First-principles data

(1 0 0)-oriented LiGaSSe surface [Pmn21, no. 31], 7.8 Å thin film by HSE06@PBE -> calculated electronic band gap 3.1 eV
hcp In [P63/mmc, no. 194] by r2SCAN -> density of states within about 0.4 eV of the Fermi energy 0.465 states/eV per atom
TiVCo2Si2 [P21/m], (010) surface, 3.6 Å film by LDA -> surface energy per unit area 2.8 J m⁻²
CdHgZn2Se2S2 [Pm, no. 6] by PBEsol -> mean atomic volume 24 Å3/atom
(11-20)-oriented Ba2PCl surface [R-3m, no. 166], 4.6 Å thin film by PBEsol -> calculated minimum vertical band gap 1.349 eV
(11-20)-oriented TaWN2 surface [P-6m2, no. 187], 8.7 Å thin film by PBEsol -> surface energy per unit area 2.4 J m⁻²
GeBi2Te4 [R3m], sheet, 2 layers by rev-vdW-DF2 (remark: doubtful) -> work function Φ 5.5 eV
Be10ZnCdO12 [P1, no. 1] by PBE+D3(BJ) (remark: doubtful) -> directionally averaged hole effective mass (harmonic mean) 1.764 m₀
Sc4AlInN6 [C2], Si substituting for N (site 1 of 3), 1 in 24 by r2SCAN -> total spin moment m_s of the cell 1 Bohr magnetons, largest local spin magnetic moment μ_spin 0.194 Bohr magnetons
NaAu3 [Fm-3m, no. 225] by PBE -> mean atomic volume 19 Å3/atom
Ta2WMoSi8 [Cmm2, no. 35] by PBE -> formation energy per atom -0.4 eV atom⁻¹
MgCdZn2O4 [Amm2], (010) surface, 8.0 Å film by MACE-MPA-0 (machine-learned potential) -> surface energy per unit area 1.7 J m⁻²
(11-20)-oriented ZnPtAs2 surface [R3m, no. 160], 4.0 Å thin film by PBEsol -> conduction band minimum below the vacuum level 4.6 eV
Fe2P [P-62m, no. 189] by r2SCAN -> net magnetization 1.0 μ_B/atom; vs expt.: saturation moment per atom 0.9567 μB (hexagonal Fe2P type, magnetisation)
PdSeO3, neutral Se vacancy defect (Vac_Se) in a sheet, 20-site supercell, all Δμ = 0 relative to the elemental phases by PBE -> defect formation energy 3.2 eV
β-MoGe2, neutral Ge vacancy defect (Vac_Ge), germanium-rich, 27 atoms/cell by r2SCAN (remark: doubtful: it includes the strain energy of another functional's geometry) -> defect formation energy 1.9 eV
(1 1 0)-oriented zincblende SiGe surface [F-43m, no. 216], slab thickness 15.9 Å, H-passivated by r2SCAN -> E_vac − E_VBM 4.5 eV
LaB6 [Pm-3m], (110) surface, 8.8 Å film by PBE -> average nearest-neighbor distance 1.871 Å, distance between the top and bottom atomic planes of the slab 7.599 Å, minimum atomic pair distance r_min 1.657 Å
(0 1 0)-oriented Te2GeO6 surface [P21/c, no. 14], 10.3 Å thin film by PBEsol -> average nearest-neighbor distance 1.892 Å, distance between the top and bottom atomic planes of the slab 9.148 Å, minimum atomic pair distance r_min 1.804 Å
Ge3Si3N8 [C2, no. 5] by PBEsol -> lattice parameter a 9.399 Å, unit-cell parameter b 6.664 Å, lattice constant c 6.601 Å
(11-20)-oriented Cd3SSeTe surface [P3m1, no. 156], 8.7 Å thin film by PBEsol -> average nearest-neighbor distance 2.565 Å, distance between the top and bottom atomic planes of the slab 7.494 Å, minimum atomic pair distance r_min 2.457 Å
(0 0 1)-oriented MgGeO2 surface [Pnma, no. 62], 5.0 Å thin film by r2SCAN -> E_vac − E_VBM 6.2 eV
α-NaVO3 by PBEsol -> mean atomic volume 14 Å3/atom; vs expt.: NaVO3 (Cc): volume 13.74 Å³/atom (diffraction)
Al4P3As [R3m, no. 160], neutral Al vacancy defect (Vac_Al) (site 1 of 4), calculated in a cell of 32 atoms by LDA (remark: doubtful) -> total spin moment m_s of the cell 0.048 Bohr magnetons, largest local spin magnetic moment μ_spin 0.006 Bohr magnetons
rock-salt LaSe [Fm-3m], neutral C interstitial, 32-atom cell by PBE+D3 -> density of states within about 0.4 eV of the Fermi energy 0.516 states/eV per atom
LaScTa2O8 [P1], N substituting for O (site 3 of 8), 1 in 16 by PBEsol -> lattice parameter a 3.916 Å, unit-cell parameter b 5.411 Å, lattice constant c 7.742 Å, avg. dopant–NN distance (2 neighbors) 2.035 Å, atomic volume change ΔΩ/Ω_0 -0.304 %
Nb2WCo9 [R3m, no. 160] by r2SCAN -> density of states within about 0.4 eV of the Fermi energy 0.835 states/eV per atom
C [Fd-3m, no. 227], neutral lattice vacancy (Vac_C), calculated in a cell of 54 atoms by PBEsol -> average outward breathing displacement of the defect's nearest neighbours 0.120 Å, maximum host-atom displacement 0.120 Å
C15 HfZn2 [Fd-3m, no. 227], Hf-site Nb (Nb_Hf), 1/8 substitution by vdW-DF-cx -> density of states within about 0.4 eV of the Fermi energy 0.920 states/eV per atom
(0 0 1)-oriented Ir2Co3 surface [Immm, no. 71], 6.5 Å thin film by PBE -> net magnetization 1.3 μ_B/atom
LiInSnO4 [Pmc21, no. 26], neutral Li vacancy defect (Vac_Li), calculated in a cell of 28 atoms by PBEsol -> total spin moment m_s of the cell 0.999 Bohr magnetons, largest local spin magnetic moment μ_spin 0.413 Bohr magnetons
ScZn2Te3H [P-6m2], (11-20) surface, 5.8 Å film by PBEsol -> E_vac − E_VBM 5.2 eV